DFT results

Compound; Symmetry; Case; Theory; V/N [Å^3/atom]; expt.
ordered W0.25Mo0.75N; P2/m; -; PET-OMAD-S (machine-learned potential); 9.8; -
NaNO2 (sodium nitrite); Imm2; under uniaxial strain of +2% in the [010] direction; PET-OMAD-S (machine-learned potential); 13.5; unstrained NaNO2 (Imm2): volume = 13.00 Å³/atom (30 K, diffraction)
Pb3HgSnS5 (lead mercury tin sulfide); I4mm; at 1 GPa; PBEsol; 24.0; -
wurtzite GeC; P63mc; at 3 GPa; r2SCAN+D3(BJ); 11.7; -